compound, symmetry, method, result, expt.
tetragonal Nb5S2(001) surface, I4/mmm, r2SCAN+rVV10, work function Φ 4.22 eV, -
cubic GeTe, P2_13, DFT-r2SCAN, volume per atom 28.4 Å³/atom, GeTe (Fm-3m): volume 26.81 Å³/atom (diffraction)
rhombohedral Al16Pt8Li3Cs, R-3m, "a learned potential, on slabs that it relaxed and DFT didn't", "⟨γ⟩_Wulff (MLIP-relaxed slabs, not DFT-relaxed) 0.83 J m⁻²; relative area of the predominant {hkl} family on the equilibrium crystal shape (ECS), from MLIP-optimized slabs without DFT reoptimization 61 %; flatness of the Wulff polyhedron based on surface slabs relaxed only with a machine-learned force field 3; equilibrium morphology elongation (slabs optimised with an ML potential, not with DFT) 1; Wulff particle sphericity Ψ (surface slabs relaxed by a machine-learning force field, not DFT) 0.74", -
trigonal PdNiSb2, P-3m1, r2SCAN+rVV10, magnetic moment per atom 0.00 μ_B/atom, -